First-principles data

[DD-RSH-CAM] tetragonal AlGaN₄Sc₂ (I4̄), indium atom occupying an aluminum lattice site, 1 out of 4: computed widest band gap in the vicinity of the Fermi level = 4.580 eV, computed HOMO-LUMO gap = 4.580 eV
[HSE] tetragonal Br₅Cs₂IZr (I4mm), potassium atom occupying a cesium lattice site, 1 out of 8: computed widest band gap in the vicinity of the Fermi level = 3.330 eV, computed HOMO-LUMO gap = 3.330 eV
[r²SCAN+D4] MgZn5S5Te (P3m1): computed widest band gap in the vicinity of the Fermi level = 0.850 eV, computed HOMO-LUMO gap = 0.850 eV
[GGA-PBEsol] cubic Ag₃Te₄V (P4̄3m), platinum atom occupying a silver lattice site, 1 out of 12: computed widest band gap in the vicinity of the Fermi level = 0.297 eV, computed HOMO-LUMO gap = 0.000 eV
[SG4] trigonal Al₃As₄Ga (P3m1), zinc atom occupying an aluminum lattice site (site 2 of 3), 1 out of 12: computed widest band gap in the vicinity of the Fermi level = 0.984 eV, computed HOMO-LUMO gap = 0.000 eV [observed: undoped Ga0.25Al0.75As (alloy, F-43m): band gap = 2.0 eV (300 K, indirect, Schottky barrier photoresponse)]
[HSE] Pt₃S₅Te, neutral platinum monovacancy (next to 5 S and 1 Te) in a sheet, periodic cell with 27 atoms: computed widest band gap in the vicinity of the Fermi level = 0.915 eV, computed HOMO-LUMO gap = 0.915 eV
[r²SCAN] wurtzite AsGa: computed widest band gap in the vicinity of the Fermi level = 0.965 eV, computed HOMO-LUMO gap = 0.965 eV [observed: AsGa (zincblende, F-43m): band gap = 1.42 eV (300 K, spectroscopic ellipsometry)]
[HSE] orthorhombic O₄SnSr₂ (Cmce), scandium atom occupying a tin lattice site, 25% Sc substitution: computed widest band gap in the vicinity of the Fermi level = 4.224 eV, total magnetic moment per cell = 1 Bohr magnetons, largest single-site spin moment (m_max) = 0.395 Bohr magnetons [observed: undoped O4SnSr2 (Cmce): optical gap = 4.6 eV (roughly, at an unstated temperature, by optical absorption)]